{"compound": "ordered FeRh2In0.5Ga0.5", "space_group": "P4/mmm", "method": "SevenNet-l3i5 (machine-learned potential)", "B0 [GPa]": 175}
{"compound": "MnFe3PtNi3", "space_group": "Imm2", "method": "PBEsol", "total magnetic moment per atom [μ_B/atom]": 1.59}
{"compound": "C9H11NS3", "space_group": "P1", "method": "rVV10", "remark": "without LO-TO splitting", "top zone-centre optical mode [cm-1]": 3285}
{"compound": "TlPbIBr2", "space_group": "Cmc2_1", "method": "HSE06", "calculated direct gap Eg,dir [eV]": 3.317}
{"compound": "infinite-layer SrCuO2", "system": "+1.5% uniaxial strain along [001], other dimensions held", "method": "CHGNet 0.3.0 (machine-learned potential)", "elastic strain energy [meV atom⁻¹]": 1.256, "σ (uniaxial, tension positive) [GPa]": 2.008}
{"compound": "Pd2Pt13", "space_group": "P-1", "method": "r²SCAN+SOC", "density of states N(E) averaged over approximately EF ± 0.4 eV [states/eV per atom]": 1.399}
{"compound": "CaAg2", "space_group": "P6/mmm", "method": "PBEsol", "volume [Å³/atom]": 22.5, "observed": "CaAg2 (Imma): volume 23.05 Å³/atom (diffraction)"}
{"compound": "Ca5MgTe5S", "space_group": "Cm", "system": "-0.75% biaxial strain in the (100) plane", "method": "r2SCAN", "volume [Å³/atom]": 29.8}
{"compound": "Ba3BiAs4", "space_group": "Immm", "system": "+1.5% uniaxial strain along [001]", "method": "r2SCAN", "remark": "doubtful", "density of states N(E) averaged over approximately EF ± 0.2 eV [states/eV per atom]": 0.308}
{"compound": "Ti2TaNbCo4Al4", "space_group": "Cm", "system": "+3% biaxial strain in the (001) plane, other dimensions held", "method": "PET-OMat-S (machine-learned potential)", "elastic strain energy [meV atom⁻¹]": 25.88, "mean in-plane stress (negative in compression) [GPa]": 9.201}
{"compound": "SrTiIrAl", "space_group": "F-43m", "method": "mBJ+SOC", "directionally averaged hole effective mass (harmonic mean) [m_0]": 0.479}
{"compound": "TiNbCo2Cu", "space_group": "Ama2", "method": "HSE06", "density of states N(E) averaged over approximately EF ± 0.4 eV [states/eV per atom]": 0.526}